scandium monoxide (ScO) (Fm-3m)
functional: r2SCAN+rVV10
magnetic moment per atom: 0.00 μB/atom

aluminum phosphide (AlP) (Pbca), gap: HSE06, wavelength: 589, thickness: 500
functional: r2SCAN with independent particles and HSE06's gap, at long wavelengths
zero-frequency IPA refractive index n(0): 2.69
static birefringence Δn (IPA): 0.034
experiment: AlP (zincblende, F-43m): refractive index 3 (298 K)

MgCr2Pd5Pt4 (P4/mmm)
functional: DFT-r2SCAN
incompressibility: 182 GPa

Mn3H13P7O17 (P1)
functional: r2SCAN+U+rVV10
modulus of rigidity: 9 GPa
modulus of elasticity in tension: 21 GPa

Hf3Zr7TlC9Sb (P3m1)
functional: DFT-PBEsol
crystallographic density Dx: 8.99 g cm⁻³
energy relative to the most stable decomposition products: 40 meV/atom
total DOS at the Fermi energy: 0.29 per eV per atom

W2CoSn (I4/mmm)
functional: DFT-r2SCAN
mean atomic volume: 16.9 Å³ per atom

Y2Pt5Ga4 (P-3m1)
functional: DFT-r2SCAN
magnetic moment per atom: 0.00 μB/atom

rock-salt TiC (Fm-3m), start: r²SCAN
functional: G0W0 from r2SCAN
quasiparticle residue ZF at the Fermi surface in G₀W₀ starting from r2SCAN: 0.72
band narrowing at EF from r2SCAN to G0W0: -6 %
G0W0 occupied bandwidth (r2SCAN starting point): 6.04 eV

Mg2Ti2C (P-3m1)
functional: DFT-r2SCAN
crystallographic density Dx: 3.12 g cm⁻³
energy relative to the most stable decomposition products: -2 meV/atom
cohesive energy (E_coh): 4.53 eV/atom
total DOS at the Fermi energy: 0.47 per eV per atom

TaWB2 (P2_1/m)
functional: RPBE
RPBE-calculated nitrogen adsorption energy ΔE_N*: -1.13 eV

Cs7LaIr6O21 (P6_3/mmc)
functional: DFT-PBEsol
modulus of rigidity: 20 GPa
modulus of elasticity in tension: 55 GPa

CuMoO4 (P21/m)
functional: DFT-HSE06
calculated direct band gap: 3.75 eV
calculated Eg^SOC: 3.70 eV

Ti3NbC3N (Pm-3m)
functional: DFT-r2SCAN
E_f: -1.17 eV/atom

SrSiN2 (C2/c)
functional: DFT-r2SCAN
calculated bandgap: 2.83 eV
experiment: SrSiN2 (P21/c): optical gap 4.2 eV (roughly, at an unstated temperature)

Nb8O (110) surface (Fmmm)
functional: DFT-r2SCAN
surface energy γ: 2.33 J m-2

YMnSi (P4/nmm)
functional: DFT-r2SCAN
E_f: -0.67 eV/atom

rhombohedral germanium telluride
functional: DFT-r2SCAN
E_f: -0.03 eV/atom
experiment: formation enthalpy -33.5 kJ/mol

FeB (Pccn), (001) surface
functional: PET-MAD, on structures that it relaxed and DFT didn't
remark: on (001), next to B and Fe
machine-learned force field (MLFF) energy of side-by-side H2 dissociation products at MLFF-optimized geometries: -0.34 eV

dysprosium oxyfluoride (DyOF) (P4/nmm)
functional: DFT-r2SCAN
incompressibility: 143 GPa

La3AsSe3 (R3c)
functional: DFT-r2SCAN
E_f: -2.21 eV/atom

Os2TiSi (Fm-3m)
functional: DFT-r2SCAN
magnetic moment per atom: 0.00 μB/atom

BaTi4Tc6Ge2 (P4/mmm)
functional: a learned potential, on a structure that the potential relaxed and DFT didn't
volume of the MLFF-optimized structure without DFT optimization: 17.39 Å³ per atom
ΔEf with both energy and relaxation from an ML potential instead of DFT: -0.283 eV/atom
energy relative to competing phases from a machine-learning potential, on a geometry optimized with the potential but not with DFT: 233 meV/atom

K3AgSn2O6 (P2_1)
functional: DFT-HSE06
calculated bandgap: 2.62 eV

Y2MgZrO6 (P21/c)
functional: DFT-r2SCAN
mean atomic volume: 12.2 Å³ per atom